First-principles data

| Crystal | Symmetry | measured | Theory | Remark | Result |
|---|---|---|---|---|---|
| RbCuUS3 | Cmcm | - | r2SCAN | - | formation energy -1.51 eV per atom |
| AlLa4LiO8 | Cmmm | - | HSE06 | - | calculated least direct gap 3.89 eV; calculated band gap with spin-orbit coupling 3.71 eV |
| Fe2Ta | P63/mmc | - | r2SCAN | - | elastic constant (C11) 349 GPa; elastic constant (C12) 127 GPa; elastic constant (C13) 104 GPa; elastic constant (C33) 377 GPa; elastic constant (C44) 83.9 GPa |
| Au3Fe | P4/mmm | - | r2SCAN | - | plasma frequency 5.57 eV; rms Fermi velocity 6.47 ×10⁵ m/s; resistivity times mean free path 11.2 ×10⁻¹⁶ Ω m²; lowest plasma frequency 3.86 eV; highest plasma frequency 6.25 eV; resistivity times mean free path along best axis 8.89 ×10⁻¹⁶ Ω m² |
| SnZnCu2S4 | P-42m | SnZnCu2S4 (kesterite, I-4): density = 4.564 g/cm³ (300 K, X-ray); SnZnCu2S4 (ordered kesterite, I-4): bulk modulus = 74 GPa (300 K, high-pressure powder XRD) | r2SCAN | - | shear modulus 31.8 GPa; Young's modulus 84.0 GPa; Poisson ratio 0.32; density 4.60 g/cm³; hydrostatic bulk modulus 77.7 GPa; universal anisotropy index 0.93 |
| Ba2AgZnSn2 | P-6m2 | - | r2SCAN | - | unscreened plasma energy of free electrons 2.92 eV; least unscreened plasma energy over polarisations 0.37 eV; lowest plasmon 9.94 eV; plasmonic quality −ε1/ε2 at 633 nm 0.17; sunlight absorbed by an opaque piece 53 %; daylight through a 10 nm film 44 % |
| Al4RhY2Ge2 | I4/mmm | - | r2SCAN | - | bulk modulus 98 GPa |
| GdY2Rh2PdTl3 | Amm2 | - | r2SCAN | - | states at the Fermi level per eV per atom of its element (Tl 6p) 0.62 |
| Co2K3H9 | P63/mmc | - | r2SCAN | - | formation energy -0.25 eV per atom |
| Ag2Lu | I4/mmm | - | r2SCAN | - | nearest neighbours (Ag–Ag) 2.96 Å; nearest neighbours (Lu–Ag) 3.00 Å |
| TaW3 | Cmmm | - | r2SCAN | - | plasma frequency 6.48 eV; rms Fermi velocity 8.46 ×10⁵ m/s; resistivity times mean free path 10.8 ×10⁻¹⁶ Ω m²; lowest plasma frequency 6.16 eV; highest plasma frequency 6.70 eV; resistivity times mean free path along best axis 9.90 ×10⁻¹⁶ Ω m² |
| Zr2Ta3Ga4 | P21/c | - | r2SCAN | metallic, and in good metals electrons carry most of the heat | bulk over shear modulus 1.68; longitudinal sound speed 5.25 km/s; transverse sound speed 3.02 km/s; mean sound speed 3.36 km/s; Debye temperature 384 K; minimum lattice thermal conductivity 0.93 W/(m K) |
| Sr2Ir4GaSn3 | P-4m2 | - | r2SCAN | - | width of hyperbolic range 0.00 eV; mean interband ε2 from 800 to 2500 nm 38 |
| ThGeI6 | P-31m | - | r2SCAN | - | r2SCAN gap without the coupling 2.30 eV |
| Ba2Zn3InGa4 | P-4m2 | - | r2SCAN | - | wavelength (dip in reflectance) 670 nm; reflectance (dip in reflectance) 52 % |
| Rb2PbPuSe4 | P2/m | - | r2SCAN+rVV10 | - | distance to the next valence band of its spin 0.32 eV |